{"compound": "Rb2NaLiTe2", "space_group": "P-4m2, no. 115", "method": "HSE", "calculated energy band gap [eV]": 2.91}
{"compound": "LaRuZn", "system": "(10-10)-oriented slab, thickness: approx. 12 Å, indexing: ordered cell", "method": "GGA-PBEsol", "calculated energy band gap [eV]": 0.00}
{"compound": "ScNi4As2", "space_group": "P42/mnm", "method": "HISS", "calculated energy band gap [eV]": 0.00}
{"compound": "Zr3Fe (1 1 0) surface", "space_group": "P4/mmm, no. 123", "system": "t_film = 4.5 Å", "method": "HSE", "calculated energy band gap [eV]": 0.00}
{"compound": "RbO2F2", "space_group": "C2/m", "system": "(010) surface, 8.8 Å film", "method": "GGA-PBEsol", "calculated energy band gap [eV]": 0.78}
{"compound": "Ag3AuSe2 (10-10) surface", "space_group": "R32, no. 155", "system": "t_film = 8.4 Å", "method": "MS-B86bl", "calculated energy band gap [eV]": 0.50, "experiment": "bulk Ag3AuSe2 (I4132): band gap 0.9 eV (powder, diffuse reflectance)"}
{"compound": "Ba2Mg2As2O", "space_group": "I4/mmm, no. 139", "method": "M06-SX", "calculated energy band gap [eV]": 0.95}
{"compound": "BaMgAg (1 0 0) surface", "space_group": "I4/mmm, no. 139", "system": "t_film = 7.1 Å", "method": "PBEsol+D3(BJ)", "calculated energy band gap [eV]": 0.00}
{"compound": "TaCoTe2", "space_group": "P2_1/c, no. 14", "method": "HSE06+D3(BJ)", "calculated energy band gap [eV]": 0.00}
{"compound": "LaAg3Al", "space_group": "I4mm, no. 107", "method": "HSEsol", "calculated energy band gap [eV]": 0.00}
{"compound": "ordered Sn0.5Ge0.5Se", "space_group": "P2_1/m, no. 11", "system": "free-standing 2D crystal, 2-layer", "method": "HSE", "calculated energy band gap [eV]": 1.52}
{"compound": "Ta4Se3S5", "space_group": "Cm", "method": "HSEsol", "calculated energy band gap [eV]": 0.00}
{"compound": "SrCuInS3", "space_group": "P21/m", "method": "PBEsol+U", "calculated energy band gap [eV]": 0.82}
{"compound": "Mg2NiAg (1 1 0) surface", "space_group": "P4/mmm, no. 123", "system": "t_film = 10.8 Å", "method": "mBEEF", "calculated energy band gap [eV]": 0.00}
{"compound": "RhCo2Ni2Al5", "space_group": "P4/mmm", "system": "(110) surface, 6.1 Å film", "method": "HSE", "calculated energy band gap [eV]": 0.00}
{"compound": "MnPt2Al", "space_group": "P4/mmm", "method": "GGA-PBEsol", "remark": "not the ground state", "calculated energy band gap [eV]": 0.00}
{"compound": "RhCoZnAl (1 1 0) surface", "space_group": "F-43m, no. 216", "system": "t_film = 6.2 Å", "method": "HSE12s", "calculated energy band gap [eV]": 0.00}
{"compound": "Li4CuNBr2 (1 0 0) surface", "space_group": "Immm, no. 71", "system": "t_film = 3.6 Å", "method": "HSE", "calculated energy band gap [eV]": 2.96}
{"compound": "SnSeTe (0 1 0) surface", "space_group": "Pnma, no. 62", "system": "t_film = 8.0 Å", "method": "rMGGAC", "calculated energy band gap [eV]": 0.69}
{"compound": "NbIr", "space_group": "P4/mmm", "system": "(101) surface, 9.1 Å film", "method": "r²SCAN", "calculated energy band gap [eV]": 0.00, "experiment": "bulk NbIr (phase not stated): band gap 0 eV (a metal, no gap)"}
{"compound": "K2SCl4Br2 (1 0 1) surface", "space_group": "I4/m, no. 87", "system": "t_film = 22.7 Å", "method": "HSEsol", "calculated energy band gap [eV]": 2.60}
{"compound": "Au4Si", "space_group": "C222_1, no. 20", "method": "HSE12s", "calculated energy band gap [eV]": 0.00}
{"compound": "Y2N", "space_group": "I4_1/amd, no. 141", "method": "r²SCAN", "calculated energy band gap [eV]": 0.00}
{"compound": "Mo2C (0 1 0) surface", "space_group": "Pnnm, no. 58", "system": "t_film = 10.4 Å", "method": "HSE", "calculated energy band gap [eV]": 0.00, "experiment": "bulk Mo2C (hexagonal, L'3 type, P63/mmc): band gap 0 eV (a metal, no gap)"}
{"compound": "Sr2PdO4 (0 1 0) surface", "space_group": "Pbam, no. 55", "system": "t_film = 4.9 Å", "method": "HISS+SOC", "calculated energy band gap [eV]": 2.93}
{"compound": "In8Se", "system": "(100)-oriented slab, ~11 Å thick, outermost In replaced by Al", "method": "HSE", "calculated energy band gap [eV]": 0.00}
{"compound": "Heusler ZrNi2Ga", "space_group": "Fm-3m", "system": "(110) surface, 6.4 Å film", "method": "GGA-PBEsol", "calculated energy band gap [eV]": 0.00, "experiment": "bulk ZrNi2Ga (Fm-3m): band gap 0 eV (a metal, no gap)"}
{"compound": "Hf4GaAsN2 (11-20) surface", "space_group": "P-6m2, no. 187", "system": "t_film = 6.6 Å", "method": "GGA-PBEsol", "calculated energy band gap [eV]": 0.00}
{"compound": "trigonal Rb2GeF6", "method": "GGA-PBEsol", "calculated energy band gap [eV]": 6.03}
{"compound": "SrCd2", "system": "(110) film, about 11 Å thick", "method": "WC", "calculated energy band gap [eV]": 0.00}
{"compound": "Pd2CuIn (1 0 0) surface", "space_group": "I4/mmm, no. 139", "system": "t_film = 10.1 Å", "method": "HSE", "calculated energy band gap [eV]": 0.00}
{"compound": "Sr2Bi2O4BrCl", "space_group": "Pm", "method": "GGA-PBEsol", "calculated energy band gap [eV]": 3.51}